| Compound | Symmetry | Case | experiment | Theory | Volume [Å³/atom] |
|---|---|---|---|---|---|
| Sc₃In₃AlN₇ | Cm | - | - | MACE-MPA-0 (machine-learned potential) | 11.7 |
| Hf₂NbMoN₄ | P3m1 | under biaxial strain of -1.6% in the (0001) plane | - | PET-OMat-S (machine-learned potential) | 11.2 |
| Zn₂HfSnO₆ | R3 | - | - | SevenNet-l3i5+D3(BJ) (machine-learned potential) | 11.6 |
| ilmenite FeTiO₃ | R-3 | - | volume = 10.53 Å³/atom (diffraction) | DFT-PBE | 10.6 |
| Sc3GaN4 | Pm | - | - | DFT-PBE | 13.1 |
| TiYSc2O6 | R32 | - | - | SevenNet-l3i5+D3(BJ) (machine-learned potential) | 12.1 |
| GeBi₂Sb₂Te₇ | P3m1 | - | - | DFT (LDA) | 30.7 |
| AlInN₂ | P3m1 | - | - | MACE-MPA-0 (machine-learned potential) | 13.2 |
| Ti₂Fe₄SnC | P4/mmm | pressure: 12 GPa | - | PET-OMat-S (machine-learned potential) | 11.3 |
| Ag₂Te | I4/mmm | - | Ag2Te (P21/c): volume = 22.56 Å³/atom (297 K, diffraction) | DFT-PBEsol | 23.7 |
| BiSbTe₃ | P2/m | [010] axis strained uniaxially by +2% | - | vdW-DF-cx | 33.8 |
| HfTa₃O₈ | C2/m | - | - | DFT-r2SCAN | 12.0 |